Simulation summary

Co2AgSn4 (R-3m) by PET-OMat-S (machine-learned potential) -> formation energy -0.04 eV/atom
monoclinic Ag11NaSb4O16 (No. 3) by SevenNet-0 (machine-learned potential) -> formation energy -0.77 eV/atom
monoclinic Zn3Pt4Sc2 (No. 12) by PET-OMat-S (machine-learned potential) -> formation energy -0.86 eV/atom
tetragonal AlCd2CuSe4 (No. 82) by HSE06 -> formation energy -0.78 eV/atom
ZrTiTe2Se2 (P2/m) by OFR2 (remark: doubtful: it includes the strain energy of another functional's geometry) -> formation energy -1.10 eV/atom
monoclinic ZrTl2Br6 (No. 12) by PBEsol -> formation energy -1.31 eV/atom
trigonal AlNi4Hf2Mg (No. 164) by r2SCAN -> formation energy -0.46 eV/atom
tetragonal Ga2Ti2Mg (No. 127) by PET-MAD-S 1.6 (machine-learned potential) -> formation energy -0.35 eV/atom
orthorhombic Ir6LaSr2Si6 (No. 69) by r2SCAN -> formation energy -1.02 eV/atom
rhombohedral CuCo (No. 166) by PBEsol -> formation energy 0.06 eV/atom
rhombohedral CoFe4Mn2 (No. 160) by r2SCAN -> formation energy 0.11 eV/atom
orthorhombic Np2O2IBr (No. 74) by rMS-RPBEl (remark: doubtful: it includes the strain energy of another functional's geometry) -> formation energy -1.85 eV/atom
tetragonal Mo5NbTa2 (No. 139) by HSE06 (remark: doubtful: it includes the strain energy of another functional's geometry) -> formation energy -0.16 eV/atom
MgCd3Zn2Te6 (Cm) by LDA (remark: doubtful: it includes the strain energy of another functional's geometry) -> formation energy -0.30 eV/atom
Co2ZnSn4 (R-3m) by PBEsol -> formation energy -0.11 eV/atom
orthorhombic Mo2WTa3 (No. 65) by PET-OMAD-S (machine-learned potential) -> formation energy -0.08 eV/atom
triclinic PdSi3P2 (No. 1) by PET-MAD-S 1.6 (machine-learned potential) -> formation energy -0.27 eV/atom
rhombohedral YK3Cl6 (No. 148) by PBEsol -> formation energy -2.16 eV/atom
KNa3Nb4O12 (Im-3m) by SevenNet-l3i5+D3(BJ) (machine-learned potential) -> formation energy -2.44 eV/atom
cubic barium disilicide by PET-OMAD-S (machine-learned potential) -> formation energy -0.40 eV/atom; vs observed: BaSi2 (Pnma): formation enthalpy = -140 kJ/mol (powder, Knudsen effusion vapour pressures)
tetragonal Cu8Ti (No. 139) by PET-OMAD-S (machine-learned potential) -> formation energy 0.00 eV/atom
orthorhombic Hf3SiN (No. 63) by r2SCAN -> formation energy -1.25 eV/atom
trigonal V5Ba5O14 (No. 164) by WC (remark: doubtful: it includes the strain energy of another functional's geometry) -> formation energy -2.90 eV/atom
trigonal In2AgNi2 (No. 156) by PBEsol -> formation energy -0.08 eV/atom